First-principles data

Formula; Symmetry; System; Functional; Remark; Result; experiment
tetragonal Na2LiAlI4; I4/mmm; -; WC; -; softest optical mode frequency at q = 0 (negative if unstable) -36.11 1/cm; -
hexagonal BaPdO3; P6_322; -; r2SCAN; doubtful; electron effective mass m* 2.00 m_0; -
tetragonal Zn4SSe3; I-42m; under uniaxial strain of +1% in the [001] direction; r2SCAN; -; volume per atom 22 A^3/atom; -
cubic ZrCoZnIn; F-43m; -; r2SCAN; -; "a-axis length 6.367 Å; calculated density 8.501 g/cc; average nearest-neighbour interatomic distance 2.757 Å"; -
Ba2SrIn2P4; C2/m; -; PBEsol; -; electron effective mass m* 0.28 m_0; -
hexagonal SiGe; P-6m2; under 6 GPa pressure; r2SCAN; -; volume change -5.990 %; -
rhombohedral Sr2AgP; R-3m; -; TM; doubtful; hole effective mass (harmonic mean over directions) 1.945 m_0; -
tetragonal CsNaMg2P2; P4mm; -; PBEsol; -; heat of formation -0.6 eV per atom; -
orthorhombic GaAl3P2As2; Pmm2; under 6 GPa pressure; GFN1-xTB (tight binding); -; volume per atom 20 A^3/atom; -
delta-AuSn; P63/mmc; +1% uniaxial strain along [11-20], other dimensions held; r2SCAN; -; "density of electronic states g(E) within roughly 0.2 eV on either side of the Fermi level 0.313 states/eV per atom; mean Fermi speed 11.83 10⁵ m/s; Drude plasma energy ħω_p averaged over directions 7.428 eV; orientation-averaged ρλ product 11.08 10⁻¹⁶ Ω m²; elastic strain energy 0.704 meV atom⁻¹; uniaxial normal stress (compression negative) 1.014 GPa"; -
tetragonal AgHg2InS4; I-42m; -; r2SCAN+SOC; doubtful: the gap is so narrow that the bands may be inverted; electron effective mass m* 0.05 m_0; -
monoclinic Mg2Sn2Se3Te; Cm; biaxial ε_∥ = -1%, (100) plane; r2SCAN; doubtful; ε(0) 80; -
β-GaS; P6_3/mmc; applied [1-100]–[0001] shear of +2.4%; rVV10; -; computed minimum vertical band gap 1.069 eV; unstrained GaS (P63/mmc): smallest direct gap 3.05 eV
rhombohedral ZnSiN2; R3m; -; PBE0; -; computed electronic band gap 2.8 eV; -
θ-TaN; P-6m2; biaxial ε_∥ = -1.5%, (10-10) plane; r2SCAN; -; softest optical mode frequency at q = 0 (negative if unstable) 541.2 1/cm; -
hexagonal HfN; P6_3/mmc; -; r2SCAN; -; "density of electronic states g(E) within roughly 0.4 eV on either side of the Fermi level 0.236 states/eV per atom; Drude plasma energy ħω_p averaged over directions 5.417 eV; ab-plane unscreened plasma frequency 3.758 eV; c-axis unscreened plasma energy 7.732 eV; orientation-averaged ρλ product 12.86 10⁻¹⁶ Ω m²; basal-plane resistivity scaling figure of merit (ρ_0λ) 28.39 10⁻¹⁶ Ω m²"; HfN (Fm-3m): plasma energy 7.3 eV (film, 295 K, Drude-Lorentz fit to published optical spectra), plasma energy 8.09 eV (film, 295 K, Drude-Lorentz fit to published optical spectra)
tetragonal MgTiGa2; P4/mmm; under uniaxial strain of +1.6% in the [001] direction; AM05; without LO-TO splitting; highest Γ-point phonon frequency 329 1/cm; -
monoclinic Ag2CdSnS4; Pm; under uniaxial strain of +4.5% in the [100] direction; LDA; -; "elastic strain energy 9.511 meV atom⁻¹; uniaxial normal stress (compression negative) 3.011 GPa"; -
Cs2KMoBrF5; I4mm; +1.5% biaxial strain in the (001) plane; PBEsol; without LO-TO splitting; highest Γ-point phonon frequency 473 1/cm; -
orthorhombic ZnGeP2; Pna2_1; -; HSE06; -; computed minimum vertical band gap 2.001 eV; ZnGeP2 (I-42d): smallest direct gap 2.34 eV (300 K, reflectance spectra)
Pd3WSe5; R3; -; r2SCAN; -; heat of formation 0.0 eV per atom; -
tetragonal ZrV2N3; P4/mmm; -; PBEsol; -; total magnetic moment per atom 0.0 μB/atom; -
monoclinic Zr4P2SeS3; Pm; -; HSE03+SOC; -; density of electronic states g(E) within roughly 0.4 eV on either side of the Fermi level 0.286 states/eV per atom; -
orthorhombic In2Al2P3As; Fmm2; -; r2SCAN; -; "average ε_∞ 8.691; static refractive index n(0) averaged over directions 2.948"; -
monoclinic BeMg3TeS3; Cm; -; PBEsol; doubtful; hole effective mass (harmonic mean over directions) 0.530 m_0; -
hexagonal Hf2Se; P6_3/mmc; -; HSE06; -; volume per atom 21 A^3/atom; -
Hf5Ni3; P4/mmm; -; r2SCAN; -; density of electronic states g(E) within roughly 0.2 eV on either side of the Fermi level 0.791 states/eV per atom; -
RbNaI2O6; Pm; -; r2SCAN; -; heat of formation -1.0 eV per atom; -
rhombohedral B5P2AsSb2; R3m; -; PET-MAD-S 1.6 (machine-learned potential); -; "softest optical mode frequency at q = 0 (negative if unstable) 74.17 1/cm; Tr(κ_L)/3 at 300 K 148.5 W/mK; in-plane (⊥ c) lattice thermal conductivity at 300 K 194.7 W/mK; isotopically pure lattice thermal conductivity κ_pure at 300 K, averaged over x, y and z 169.6 W/mK"; -
tetragonal Be2Cd3Te5; I-4m2; -; r2SCAN; -; heat of formation -0.5 eV per atom; -
PtPd; I41/amd; -; rev-vdW-DF2; -; volume per atom 15 A^3/atom; -
rhombohedral PtZrF6; R-3; -; SevenNet-0 (machine-learned potential); doubtful: it relaxed to a cell whose proportions differ from the given one's by over 8%; "G_H 10.50 GPa; E_VRH 26.86 GPa; elastic constant C11 30.31 GPa; elastic constant C12 6.35 GPa; elastic constant C13 19.00 GPa; elastic constant C33 50.36 GPa"; -